DFT results

[r²SCAN] trigonal SnGe3 in P3m1, uniaxial strain ε = -2% along [11-20]: V/N = 25.5 Å³ per atom
[LDA] CaZnBr2 in R-3m (remark: doubtful: it relaxed to a cell whose proportions differ from the given one's by over 8%): V/N = 31.3 Å³ per atom
[vdW-DF2] tetragonal Ni2Fe4Ti3Hf3 in I4/mmm: V/N = 15.2 Å³ per atom
[optB86b-vdW] rhombohedral Mg2Cd2SeTe3 in R3m: V/N = 32.6 Å³ per atom
[PET-MAD-S 1.6 (machine-learned potential)] monoclinic CsH2N in Cm, +2% equibiaxial strain in (100) (remark: doubtful: it relaxed to a cell whose proportions differ from the given one's by over 8%): V/N = 18.2 Å³ per atom
[HSE06] stannite ZnCu2SiTe4 in I-42m, P = 1.5 GPa: V/N = 26.2 Å³ per atom
[r²SCAN+rVV10] tetragonal Co3Fe2Mn in P4/mmm, -1.2% equibiaxial strain in (110): V/N = 11.2 Å³ per atom
[r²SCAN] tetragonal TaGeSi in I4mm: V/N = 15.3 Å³ per atom
[PBEsol] rhombohedral SnGe3S2Se2 in R3m, P = 1.5 GPa: V/N = 21.1 Å³ per atom
[LDA] rhombohedral GaInS2 in R3m, -3% equibiaxial strain in (0001): V/N = 21.8 Å³ per atom
[PBE0-1/3] monoclinic KBr2 in C2/m: V/N = 42.5 Å³ per atom
[HSE06] orthorhombic SnHgPbZnS4 in Pmm2: V/N = 22.9 Å³ per atom
[rVV10] monoclinic TiZr2S3H3Br3 in Cm: V/N = 17.7 Å³ per atom
[PBEsol] hexagonal Ni2Ta in P6/mmm: V/N = 12.7 Å³ per atom; vs experiment: Ni2Ta (I4/mmm): volume = 13.11 Å³/atom (diffraction)
[r²SCAN] orthorhombic TlCo3Mn2 in Cmmm: V/N = 13.5 Å³ per atom
[HSEsol] orthorhombic RhTi in Cmcm: V/N = 14.2 Å³ per atom; vs experiment: RhTi (P4/mmm): volume = 14.60 Å³/atom (diffraction)
[PBEsol] monoclinic Ga3InP4 in Pm: V/N = 21.3 Å³ per atom
[r²SCAN] orthorhombic Al3GaInAs5 in Imm2: V/N = 23.9 Å³ per atom
[PBEsol] hexagonal ZrO: V/N = 12.6 Å³ per atom; vs experiment: ZrO (Fm-3m): volume = 12.33 Å³/atom (diffraction)
[r²SCAN] orthorhombic In4AuNiCa2 in Amm2: V/N = 22.6 Å³ per atom
[AM05] stannite-type InZn2CuS4: V/N = 20.1 Å³ per atom
[HSE06] Sc3MoRu4 in P4/mmm: V/N = 15.8 Å³ per atom
[MEAM (force field)] AlN in R3m: V/N = 10.4 Å³ per atom; vs experiment: AlN (P63mc): volume = 10.43 Å³/atom (diffraction)
[GFN1-xTB (tight binding)] tetragonal AlGa2P3 in I-4m2: V/N = 22.1 Å³ per atom
[r²SCAN] tetragonal SnHg2GeAs4 in I-42m: V/N = 27.0 Å³ per atom
[PET-MAD-S 1.6 (machine-learned potential)] monoclinic Tl2LiNa2Br5 in C2/m: V/N = 29.8 Å³ per atom
[PBEsol] cubic AuPd6Pt in Fm-3m: V/N = 14.9 Å³ per atom
[PET-OMAD-S (machine-learned potential)] CaAg2SeTe in P3m1: V/N = 24.3 Å³ per atom
[PBEsol] tetragonal ZnCaSiTe4 in I-4: V/N = 32.1 Å³ per atom
[PBEsol] hexagonal ScRbTe2 in P63/mmc, -0.8% equibiaxial strain in (0001): V/N = 32.4 Å³ per atom
[EAM (force field)] monoclinic Cu2Ni in C2/m: V/N = 11.5 Å³ per atom
[AM05] tetragonal perovskite TiPbO3, uniaxial strain ε = -1.2% along [100]: V/N = 12.8 Å³ per atom; vs experiment: unstrained TiPbO3 (P4mm): volume = 12.67 Å³/atom (158 K, diffraction)